Computed values

15R-ZnS (temperature: 300) was studied in PBEsol, where its κ_lat,c (300 K, BTE, PBEsol) equals 36.45 W/(m K). Experiment gives ZnS (F-43m) a thermal conductivity of 18.6 W/(m K) (polycrystal, 99.99% dense, 300 K, steady-state longitudinal heat flow).

Within PBEsol, HgAlSbTe (space group R3m) (temperature: 300) is found to have a κ_lat,c (300 K, BTE, PBEsol) of 1.63 W/(m K).

Within PBEsol, Zn2BeO3 (space group Imm2) (temperature: 300) is found to have a κ_lat,c (300 K, BTE, PBEsol) of 21.13 W/(m K).

Within PBEsol, CsLiZnS₂ (space group I4̄m2, #119) (temperature: 300, grain: 50) is found to have a κ_lat,c (300 K, BTE, PBEsol) of 1.46 W/(m K).

Within PBEsol, SrZn2BeO4 (space group I-42m) (temperature: 300, grain: 20) is found to have a κ_lat,c (300 K, BTE, PBEsol) of 4.68 W/(m K).

Mg2Si (space group Fm-3m) (temperature: 300) was studied in PBEsol, where its κ_lat,c (300 K, BTE, PBEsol) equals 10.60 W/(m K). As measured, Mg2Si (Fm-3m) has a thermal conductivity of 7.9 W/(m K) (298 K, lattice part).

Sr3Se2S (space group Cc) (temperature: 300, grain: 20) was studied in PBEsol, where its κ_lat,c (300 K, BTE, PBEsol) equals 2.48 W/(m K).

ScAlCO (space group R-3m) (temperature: 300, grain: 20) was studied in PBEsol, where its κ_lat,c (300 K, BTE, PBEsol) equals 14.73 W/(m K).

hexagonal CdS (temperature: 300) was studied in PBEsol, where its κ_lat,c (300 K, BTE, PBEsol) equals 13.43 W/(m K). Experimentally, it has a thermal conductivity of 16 W/(m K) (greenockite, along c).

Within PBEsol, ZnBeTe2 (space group I-42d) (temperature: 300) is found to have a κ_lat,c (300 K, BTE, PBEsol) of 16.03 W/(m K).

half-Heusler ZrPtSn (temperature: 300) was studied in PBEsol, where its κ_lat,c (300 K, BTE, PBEsol) equals 16.88 W/(m K).

ordered Ga₀.₅Al₀.₅Sb (space group R3m, #160) (temperature: 300) was studied in PBEsol, where its κ_lat,c (300 K, BTE, PBEsol) equals 30.03 W/(m K).

Within PBEsol, In₄Se₃ (space group Pnnm, #58) (temperature: 300) is found to have a κ_lat,c (300 K, BTE, PBEsol) of 0.95 W/(m K). As measured, In4Se3 (Pnnm) has a thermal conductivity of 1 W/(m K) (polycrystal, 298 K, spark plasma sintered, micron-sized grains).

Within PBEsol, Ba₂SnS₄ (space group P2₁/c, #14) (temperature: 300) is found to have a κ_lat,c (300 K, BTE, PBEsol) of 0.61 W/(m K).

Within PBEsol, AgScSe2 (space group P-3m1) (temperature: 300) is found to have a κ_lat,c (300 K, BTE, PBEsol) of 0.88 W/(m K).

Within PBEsol, wolframite-type MgMoO₄ (space group P2/c, #13) (temperature: 300, grain: 20) is found to have a κ_lat,c (300 K, BTE, PBEsol) of 8.65 W/(m K).